Simulation summary

We ran HSEsol on Ti2ZrVGe2 [P-4m2] (-1.5% biaxial strain in the (001) plane) and found that its volume is 15.9 Å³/atom.
We ran r2SCAN+SOC on Mo5CuAl2 [P-4m2] and found that its volume is 14.9 Å³/atom.
Experiment gives Co3Ti (Pm-3m) a volume of 11.80 Å³/atom (diffraction). When L12 Co3Ti is calculated with PBEsol (remark: doubtful: the run may have ended in a false, metastable or unconverged electronic or spin state), the volume is 11.2 Å³/atom.
Experiment gives CsCl (Pm-3m) a volume of 34.84 Å³/atom (diffraction). We ran HSE06 on hexagonal CsCl [P6_3/mmc] and found that its volume is 43.6 Å³/atom.
When tetragonal LiCsSe [P4/nmm] is calculated with rSCAN, the volume is 29.3 Å³/atom.
We ran r2SCAN+D3(BJ) on orthorhombic HRhS2 [Pmn2_1] ((010) biaxial strain, ε = +1%) and found that its volume is 15.8 Å³/atom.
When cubic GaCuY2 [Fm-3m] is calculated with MS-PBEl, the volume is 22.2 Å³/atom.
We ran r2SCAN+SOC on tetragonal Ga2ZnMgSr [I-4m2] ((110) biaxial strain, ε = -0.75%) and found that its volume is 21.7 Å³/atom.
We ran MACE-MPA-0 (machine-learned potential) on rhombohedral Cd2Mg2NaP3 [R-3m] and found that its volume is 22.3 Å³/atom.
When orthorhombic HgMg3S4 [Cmmm] is calculated with PBEsol+D3, the volume is 18.0 Å³/atom.
When orthorhombic AuSr2 [Cmce] is calculated with LDA, the volume is 38.8 Å³/atom.
We ran r2SCAN on tetragonal In3AgP2Se2 [P-4m2] and found that its volume is 26.9 Å³/atom.
When monoclinic AlGaZnS2O2 [C2] ((001) biaxial strain, ε = +2%) is calculated with MACE-MPA-0 (machine-learned potential), the volume is 17.2 Å³/atom.
When tetragonal AlAg2Pd2 [I4/mmm] is calculated with HSE06, the volume is 15.7 Å³/atom.
When rhombohedral YCsS2 [R-3m] is calculated with LDA, the volume is 27.1 Å³/atom.
When K2GeH6 [Fm-3m] is calculated with LDA, the volume is 12.1 Å³/atom.
We ran r2SCAN+SOC on VNbP2 [P-3m1] and found that its volume is 14.7 Å³/atom.
When CdAl4As4S [R3m] (+1.5% biaxial strain in the (0001) plane) is calculated with PBEsol, the volume is 23.7 Å³/atom.
We ran r2SCAN on A15 Nb3Te and found that its volume is 18.3 Å³/atom.
When monoclinic ZnSn2Pb3Te6 [C2/m] is calculated with PBEsol, the volume is 30.8 Å³/atom.
We ran r2SCAN on trigonal RhLiRb2Br6 [P-3m1] (ε_[11-20] = +3%, uniaxial) and found that its volume is 30.9 Å³/atom.
We ran PBEsol on tetragonal Ga4As2BiP [I-4] ((110) biaxial strain, ε = +0.8%) and found that its volume is 24.2 Å³/atom.
We ran rev-vdW-DF2 on Cs2ZrBr5I [I4mm] and found that its volume is 37.5 Å³/atom.
When hexagonal TiClI3 [P6_3mc] (P = 6 GPa) is calculated with rVV10, the volume is 30.9 Å³/atom.
Experimentally, AlNi (Pm-3m) has a volume of 11.96 Å³/atom (diffraction). We ran BEEF-vdW on hexagonal AlNi [P6_3/mmc] and found that its volume is 14.3 Å³/atom.
Measurements on unstrained Ag (Fm-3m) find a volume of 17.05 Å³/atom (293 K, diffraction). We ran LDA on fcc Ag ((110) biaxial strain, ε = +1.5%) and found that its volume is 16.3 Å³/atom.
We ran LDA on tetragonal CuCdLa2 [P4/mmm] and found that its volume is 25.4 Å³/atom.
When monoclinic In5P3AsSb [Cm] ((001) biaxial strain, ε = +0.75%) is calculated with PBEsol, the volume is 27.8 Å³/atom.
When tetragonal GaSn2Zr [I4/mmm] is calculated with OFR2, the volume is 21.1 Å³/atom.
When monoclinic Bi5Ti2Se12 [C2/m] is calculated with r2SCAN+rVV10, the volume is 27.0 Å³/atom.
When hexagonal Cu3Ni2Ba [P6/mmm] is calculated with r2SCAN+SOC, the volume is 15.6 Å³/atom.
When tetragonal ZnPtRhV [I-4m2] is calculated with HSE06 (remark: doubtful), the volume is 13.9 Å³/atom.